Simulation summary

formula & space group & observed & method & ΔHf [eV/atom] \\
\hline
Ni3Sn-type lanthanum trialuminide & P63/mmc & formation enthalpy -0.456 eV/atom (powder, direct calorimetry) & GGA-PBEsol & -0.44 \\
FeSb2O4 & P42/mbc & - & rVV10 & -1.31 \\
brannerite-type magnesium metavanadate & C2/m & formation enthalpy -526.19 kcal/mol (298 K) & r2SCAN+D3 & -2.67 \\
magnesium aluminate spinel & - & formation enthalpy -3.4053 eV/atom (spinel) & MACE-MPA-0 (a learned potential that was trained on PBE), at its own relaxed structure and not DFT's & -2.93 \\
rhodium triantimonide (RhSb3) & Im-3 & formation enthalpy -135.2 kJ/mol, or -0.3503 eV/atom (powder, high-temperature direct synthesis calorimetry) & LAK & -0.40 \\
La10OSe14 & I41/acd & - & PBE+D3 & -2.19 \\
CdCl2-type manganese(II) chloride & - & formation enthalpy -112 kcal/mol (298 K) & RPBE & -1.15 \\
CaC2-type potassium superoxide & - & formation enthalpy -285 kJ/mol (298 K) & GGA-PBE & -0.86 \\
B1 niobium carbide & - & formation enthalpy -0.7198 eV/atom (298 K) & HSE06+D3 & -0.70 \\
Ag2MoI4O14 & C2/c & - & optB86b-vdW & -0.70 \\
La3CuGeSe7 & P63 & - & r²SCAN & -1.64 \\
AlB2-type NbB2 & P6/mmm & formation enthalpy -60 kcal/mol (298 K) & DFT-LDA & -0.78 \\